DFT results

* KScCd2F8 [Cm], +1.5% uniaxial strain along [010]: r²SCAN calculated direct gap Eg,dir 4.266 eV
* Na3V2FeO6 [C2/m, #12]: PBE+U unit-cell parameter a 14.02 angstrom, cell length b 3.055 angstrom, c-axis lattice parameter 6.478 angstrom, conventional-cell β 107.5 °
* SiGe [Imm2, #44]: MACE-MPA-0 (machine-learned potential) Voigt–Reuss–Hill shear modulus 43.90 GPa, Hill-averaged Young's modulus 110.9 GPa
* CsKPdF6 [F-43m, #216]: GGA-PBEsol (remark: without LO-TO splitting) highest-frequency Γ mode without LO–TO splitting 577 cm⁻¹
* Ba2SbTaO6 [P4/mmm, #123]: MACE-MPA-0 (machine-learned potential) incompressibility 111 GPa
* Mg2SmNd [Fm-3m, #225]: r²SCAN density of electronic states g(E) within roughly 0.2 eV on either side of the Fermi level 3.659 states/eV per atom, ⟨vF⟩ 0.890 10⁵ m/s, spin polarisation in the vicinity of the Fermi level 77.89 %, max. atomic spin moment ms 5.849 μ_B
* W3GeSi5 [Cm, #8], +3% uniaxial deformation along [010]: GGA-PBEsol atomic volume 14.0 Å^3/atom
* YLuCl6 [C2, #5]: PBE+D3(BJ) atomic volume 29.5 Å^3/atom
* BiVO4 [Cmmm]: PET-OMAD-S (machine-learned potential) incompressibility 158 GPa [measured: BiVO4 (C2/c): bulk modulus 150 GPa]
* Hf3Zr3Ti2O16 [C2, #5], biaxial ε∥ = -0.5%, (010) plane: SevenNet-l3i5 (machine-learned potential) atomic volume 11.2 Å^3/atom
* CrSBr [Pmmn, #59], nonmagnetic calculation: rev-vdW-DF2 unit-cell parameter a 3.270 angstrom, cell length b 4.524 angstrom, c-axis lattice parameter 7.492 angstrom, D_calc 4.913 g/cm3, mean NN distance 2.384 angstrom [measured: CrSBr (Pmmn): a = 3.513, b = 4.746, c = 7.917 Å (single crystal, 15 K, synchrotron single-crystal X-ray diffraction, on the paper's own axes), density 4.148 g/cm³ (single crystal, 100 K, X-ray density, single-crystal X-ray diffraction)]
* Ga5P2As3 [I-4m2, #119]: LDA hole eff. mass (directional harmonic avg.) 0.134 m_e
* TaNbCo6 [Fm-3m]: LDA atomic volume 11.3 Å^3/atom
* Sc4Ga3N7 [C2/m, #12]: r²SCAN calculated Eg 1.04 eV
* LuCoMnSi2 [I-4m2, #119], in the PrCoMnSi2 lattice: LAK density of electronic states g(E) within roughly 0.2 eV on either side of the Fermi level 0.418 states/eV per atom, spin polarisation in the vicinity of the Fermi level 34.55 %, max. atomic spin moment ms 3.092 μ_B
* pyrochlore TaAgO3: GGA-PBE (remark: doubtful: it includes the strain energy of another functional's geometry) formation energy per atom -2.00 eV/atom
* NiCu [Fdd2]: GGA-PBEsol (remark: doubtful) density of electronic states g(E) within roughly 0.4 eV on either side of the Fermi level 0.992 states/eV per atom, spin polarisation in the vicinity of the Fermi level -22.09 %
* Zn4SnGeSi2N8 [P1]: PET-OMat-S (machine-learned potential) (remark: without LO-TO splitting) highest-frequency Γ mode without LO–TO splitting 822 cm⁻¹
* perovskite KTaO3: r²SCAN conduction-band effective mass 0.42 m_e [measured: electron mass 0.69 m_e (perovskite)]
* CoAl [R-3m, #166]: GGA-PBEsol density of electronic states g(E) within roughly 0.2 eV on either side of the Fermi level 0.893 states/eV per atom, ⟨vF⟩ 3.489 10⁵ m/s, spin polarisation in the vicinity of the Fermi level -26.50 %, max. atomic spin moment ms 0.635 μ_B, ΔE relative to the CsCl-type structure 382.0 meV atom⁻¹
* Os3NiSb3As5 [Pm, #6]: PET-OMat-S (machine-learned potential) atomic volume 19.0 Å^3/atom
* SnGe3 [P-6m2]: MACE-MPA-0 (machine-learned potential) lowest Γ-point phonon frequency excluding acoustic modes (imaginary reported as negative) 38.20 cm⁻¹
* Cs3LuBr6 [Fm-3m], at 1 GPa: PBE0@PBE calculated direct gap Eg,dir 6.100 eV
* double perovskite Ba2FeMoO6 [Fm-3m], +1.5% uniaxial strain along [111]: GGA-PBE magnetization M 0.40 μB per atom [measured: unstrained Ba2FeMoO6 (Fm-3m): saturation moment per atom 0.36 μB (powder, SQUID magnetometry)]